Benchmark for C14H12N2O8 (P-1)

Volume. In the lab it is 9.26 Å³/atom (180 K, diffraction) and 9.19 Å³/atom (150 K, diffraction). Calculations give 8.75 Å³/atom with r2SCAN+rVV10.